Calculated properties

According to HSE12, a film, in (0001) orientation, of Li (≈15-Å-thick layer) has a theoretical bandgap of 0.00 eV.
At the MS1 level, As substituting for Bi (site 1 of 3) in Bi3SbSe3Te3 [Cm] (1 in 12) (remark: doubtful: it includes the strain energy of another functional's geometry) shows a substitution energy E_sub of 0.60 eV.
According to HSE12s, CoNi3Cu2 [P-3m1] has a magnetization M of 0.84 μ_B/atom.
According to DFT-r2SCAN, a neutral O interstitial in CuMoO4 [Cmcm] (36-atom cell) has a maximum displacement of a host atom from its unrelaxed position of 0.315 Å.
According to DFT-r2SCAN, the (001) surface of FeNb2O6 [C2/m] (17.9 Å film) has a maximum local spin moment of 3.466 Bohr magnetons.
According to r2SCAN+D3(BJ), a neutral vacant sulfur site (site 8 of 8) in a sheet of HfZr2TiS8 (supercell size: 36 atoms) has a total magnetization of the cell of 2 Bohr magnetons and a maximum local spin moment of 0.520 Bohr magnetons.
At the DFT-HSE06 level, Na3LiC2O6 [P-6m2] shows a ρ_calc of 2.228 g/cm³, a mean nearest-neighbour distance of 1.670 Å, a unit cell dimension a of 5.146 Å, a lattice parameter c of 6.369 Å, a mean Na–neighbor distance (6 nearest neighbors) of 2.409 Å and a mean Li–neighbor distance (6 nearest neighbors) of 2.581 Å.
At the SevenNet-l3i5 (machine-learned potential) level, Ta6FeAlGa [P-6] shows a Voigt–Reuss–Hill shear modulus of 44.59 GPa, an E_VRH of 122.5 GPa, a max. Γ phonon freq. (computed cell) of 343.4 1/cm, a Voigt-Reuss-Hill Poisson ratio ν_VRH of 0.374, a vL (polycrystal) of 4.066 km/s and a polycrystalline transverse sound velocity of 1.826 km/s.
According to PET-OMat-S (machine-learned potential), Ba4Ag3Al [Pmm2] has a formation energy from the elements of -0.23 eV per atom.
At the WC level, Ti4C3Sb [P63/mmc] shows a mean density of states in a window of roughly ±0.4 eV centred on EF of 0.427 states/eV per atom.
At the PET-OMAD-S (machine-learned potential) level, a neutral Y interstitial in BaYB12 [Fm-3m] (56-atom cell, from the pure elements) shows an E_f of 2.90 eV.
According to BLYP, the (110) surface of CuPtSb [F-43m] (12.9 Å film) (remark: doubtful: it includes the strain energy of another functional's geometry) has an E_surf of 0.47 J/m^2.
At the DFT-PBEsol level, the (11-20) facet of K6AsBi [P-6m2] (14.9 Å thick layer) shows an E_surf of 0.26 J/m^2.
According to DFT (LDA), the (010) facet of GeSiN2O [Cc] (11.3 Å thick layer) has a VBM depth below vacuum of 6.84 eV.
At the HISS level, the (010) facet of KGeF2Cl [P21/m] (5.9 Å thick layer) shows an EA of 1.53 eV.
At the DFT-r2SCAN level, tetragonal scheelite BiVO4 shows a V/N of 12.7 Å^3/atom. Experiment gives BiVO4 (Pbcn) a volume of 13.51 Å³/atom (diffraction).
According to DFT-HSE06, a copper-for-silver substitution in SrAg2GaGe [I4mm] (on 1 of 10 sublattice sites) has a mean density of states in a window of roughly ±0.4 eV centred on EF of 0.328 states/eV per atom.
According to TASK, the (100) facet of TaNb2Al9 [C2/m] (8.6 Å thick layer) has a workfunction of 3.93 eV.
According to mBEEF, a neutral vacant iridium site in Mg6Ir [Cmcm] (supercell of 42 atoms, under iridium-rich conditions) (remark: doubtful: it includes the strain energy of another functional's geometry) has an E_f of 2.03 eV.
At the PET-MAD-S 1.6 (machine-learned potential) level, Lu4Se3S [Pm-3m] shows a bulk modulus of 90 GPa.
At the r2SCAN+D3(BJ) level, neutral bismuth on the selenium site in Bi4Se2S [R-3m] (supercell size: 28 atoms) shows an average displacement of first-nearest-neighbor atoms away from the defect site of -0.009 Å and a maximum displacement of a host atom from its unrelaxed position of 0.226 Å.
At the SevenNet-l3i5 (machine-learned potential) level, Zr6C3N2 [C2/m] shows a bulk modulus of 187 GPa.
At the HISS level, a neutral vacant tantalum site (next to 13 Ta and 1 Ti) in Ti2Ta5 [I4/mmm] (supercell size: 35 atoms) shows a mean density of states in a window of roughly ±0.4 eV centred on EF of 0.934 states/eV per atom.
At the rev-vdW-DF2 level, a mercury-for-gallium substitution (site 1 of 3) in InGa3Te3Se [P3m1] (on 1 of 12 sublattice sites) (remark: doubtful: the moment doesn't fit the electron count, so bands are partly filled on this k-mesh) shows a total magnetization of the cell of 0.519 Bohr magnetons and a maximum local spin moment of 0.023 Bohr magnetons.
At the DFT-r2SCAN level, W5Mo [C2/m] shows a minimum interatomic distance of 2.739 Å.
According to SevenNet-l3i5 (machine-learned potential), Mo2CoRh3Cu2 [C222] has a polycrystalline transverse sound velocity of 2.123 km/s and a Debye temperature from elastic constants of 300.1 K.
At the DFT-HSE06 level, the (11-20) surface of BeZn2Se2Te [P3m1] (8.0 Å film) shows an E_surf of 0.36 J/m^2.
According to PET-OMAD-S (machine-learned potential), CaSc4Ga5 [P4/mmm] has a Voigt–Reuss–Hill shear modulus of 31.80 GPa, an E_VRH of 82.76 GPa, an elastic stiffness coefficient c11 of 81.25 GPa, an elastic stiffness coefficient c12 of 64.28 GPa, an elastic stiffness coefficient c13 of 61.33 GPa and an elastic stiffness coefficient c33 of 87.79 GPa.
According to DFT-r2SCAN, the (110) surface of Ti3WNi2 [P4/mmm] (4.4 Å film) has an E_surf of 2.16 J/m^2.
At the DFT (LDA) level, a neutral vacant potassium site in orthorhombic KCNS (supercell size: 32 atoms) shows a theoretical largest eigenvalue gap in the neighborhood of the Fermi level of 3.949 eV and a theoretical occupied-unoccupied gap of 0.000 eV.
According to optPBE-vdW, the (0001) facet of Mn2Ga2Sn [P-3m1] (14.9 Å thick layer) has a theoretical bandgap of 0.00 eV.
At the DFT-HSE06 level, the (100) facet of Co3Pt [I4/mmm] (3.6 Å thick layer) (remark: doubtful: it includes the strain energy of another functional's geometry) shows an E_surf of 1.80 J/m^2.